First-principles data

At the r²SCAN with independent particles and HSE06's gap, at long wavelengths level, Be4Si11H21 [P-1] shows an IPA birefringence Δn(0) in the static limit of 0.406.
According to DFT-r2SCAN, IrBi₂ [#14] has a width of the photon-energy range with indefinite permittivity of 0.00 eV, a chroma C* of 2, a lightness L* of 78, a CIE a* of 0.00, a color coordinate b* of -2 and a solar-weighted absorptance of a planar surface of 45 %.
According to DFT-r2SCAN, LiCaN [Pnma] (no spin) has a volume per atom of 14.1 Å3/atom.
According to DFT-r2SCAN, Ti₄SiN₃ [#164] has a volume per atom of 10.9 Å3/atom.
At the DFT-r2SCAN level, Nb₉V [#166] shows a volume per atom of 17.7 Å3/atom.
According to r²SCAN+rVV10, ordered K₀.₅Na₀.₅In₀.₂₅Al₀.₇₅BiSb₃ [#6] has a density of 5.54 g cm⁻³, a signed distance to the hull of all other phases (positive above) of 14 meV per atom and a cohesive energy of the solid of 2.82 eV/atom.
According to DFT-r2SCAN, AgPdAuO₄ [#10] has a volume per atom of 15.8 Å3/atom.
According to DFT-r2SCAN, Mg2BeB2C [P-6m2] has a rigidity modulus of 121 GPa and a Young modulus of 283 GPa.
According to r²SCAN+U with independent particles and r²SCAN+U's gap, α-Fe₂O₃ [#167] (gap: own, wavelength: 310, thickness: 200) has a variation of the optical absorption onset with polarisation of 0.01 eV, an absorption coefficient at 310 nm of 54.79 per μm, a theoretical maximum solar cell efficiency for a film 200 nm thick of 12.0 % and an ε_∞ (IPA) of 6.39. Experiment gives Fe2O3 (R-3c) an electronic permittivity of 7 (single crystal, in the basal plane, infrared reflectivity).
At the r²SCAN+U level, La₂FeMoO₆ [#14] shows a K_0 of 176 GPa.
At the G0W0@r²SCAN level, ScZr₃C₄ [#221] shows a hot-electron lifetime at 2 eV (G0W0) of 17.6 fs, an inelastic mean free path of electrons at 2 eV from one-shot GW of 15.8 nm, an inelastic mean free path of electrons at 5 eV from one-shot GW of 2.5 nm, a G0W0 hole lifetime at 2 eV of 4.5 fs and a G0W0 hole inelastic mean free path at 2 eV of 1.4 nm.
According to r²SCAN+rVV10, Lu₂AsTe [#194] has a ΔE_f of -1.61 eV/atom.
At the DFT-HSE06 level, RbBiSb [#12] shows a calculated E_g^dir of 0.93 eV and a calculated electronic band gap E_g with SOC included of 0.35 eV.
According to DFT-HSE06, Cs₄ZnSnBi₂Te₂ [#115] has a density of 5.38 g cm⁻³ and a signed distance to the hull of all other phases (positive above) of 201 meV per atom.
At the DFT-r2SCAN level, the (011) surface of AlCr2Nb3O12 [P2/c] shows a surface energy γ of 1.33 J/m².
At the DFT-r2SCAN level, Cs₄Pr₂Se₃S₄ [#3] (gap: HSE06, wavelength: 589, thickness: 500) (remark: 4f levels left out) shows a calculated Kane energy parameter of the lowest vertical band-to-band transition of 0.42 eV.
According to r²SCAN+rVV10 with independent particles and HSE06's gap, where absorption reaches 1 per μm, Zn₃Ga₂Te₄ [#25] (remark: 0.48 eV above the gap) has a photon energy at α = 1 × 10⁴ cm⁻¹ of 1.08 eV.
At the HSE06+D3 level, RhTeI [#160] shows a volume per atom of 25.8 Å3/atom.
At the DFT-r2SCAN level, Mo₃AlC₃ [#221] shows a ΔE_f of 0.13 eV/atom.
According to DFT-r2SCAN, the (0 1 0) facet of Hg₂VO₃ [#2] (remark: perhaps lowered by a distortion) has a surface energy γ of 0.30 J/m².
At the r²SCAN+rVV10 level, Ga₈Ge₂As₈H₉Cl₈F [#156] shows a density of 3.56 g cm⁻³, a signed distance to the hull of all other phases (positive above) of 51 meV per atom and a cohesive energy of the solid of 3.06 eV/atom.
According to DFT-r2SCAN, the (1 0 0) facet of WSiO₅ [#62] has a surface energy γ of 1.25 J/m².
According to TASK, BaNb₂O₆ [#160] has an excess of the minimum direct energy gap over E_g (DFT, TASK functional) of 0.00 eV.
According to Boltzmann equation in PET-OMAD, on a structure that the potential relaxed and DFT didn't, Al₂SiO₅ [#58] (temperature: 300) has a direction-averaged lattice thermal conductivity at 300 K from the phonon BTE with a machine-learning interatomic potential of 10.78 W/(m·K), a largest principal value of the lattice thermal conductivity tensor at 300 K (machine learning interatomic potential, phonon BTE) of 12.96 W/(m·K), a smallest principal value of the MLIP-based BTE lattice thermal conductivity tensor at 300 K of 7.60 W/(m·K), a lattice thermal conductivity anisotropy ratio κ_max/κ_min at 300 K (BTE, machine-learned potential) of 1.71, an average isotopically pure lattice thermal conductivity at 300 K (BTE, machine-learning potential) of 10.80 W/(m·K) and a MLIP-BTE average phonon linewidth normalized by frequency at 300 K of 1.55 %. In the lab, it shows a thermal conductivity of 6.57 W/(m K) (polycrystal, 303 K, steady-state).
According to DFT-r2SCAN, the (1 0 0) facet of Sr₂Ga₂O₅ [#61] (remark: perhaps lowered by a distortion) has a surface energy γ of 1.09 J/m².
According to DFT-PBEsol, Ti₂GaB₂ [#187] has a density of 5.33 g cm⁻³, a signed distance to the hull of all other phases (positive above) of 14 meV per atom and a total density of states (TDOS) at E_F of 0.31 per eV per atom.
According to r²SCAN+rVV10, the (0001) facet of Ti₂CTe₂ [#166] has a surface energy γ of 0.19 J/m².
According to r²SCAN+U, Pb2MoO4 [P-421c] has a maximum local magnetic moment of 1.07 Bohr magnetons, a magnetization of 0.00 T and an energy by which FM order is favored over the best competing order of -9 meV per magnetic atom.
At the DD-r²SCANH with spin-orbit coupling level, ordered Ga₀.₅Al₀.₅BO₃ [#148] shows a calculated bandgap energy of 8.94 eV.
At the anisotropic Eliashberg theory in r²SCAN level, Dy₆ErS₈ [#225] shows a Tc within anisotropic Migdal-Eliashberg theory at the r2SCAN level of 0.4 K.
According to DFT-r2SCAN, CrB-type YCo has a maximum local magnetic moment of 1.48 Bohr magnetons, a magnetization of 0.00 T, a magnitude of the spin polarisation of the Fermi-level density of states of 0.00 % and an energy by which FM order is favored over the best competing order of -65 meV per magnetic atom. As measured, YCo (amorphous) has a saturation moment per atom of 0.3 μB (film, 4.2 K).
According to DFT-r2SCAN, PaS [#225] has a density of 10.38 g cm⁻³, a signed distance to the hull of all other phases (positive above) of -80 meV per atom, a cohesive energy of the solid of 6.33 eV/atom and a total density of states (TDOS) at E_F of 1.89 per eV per atom.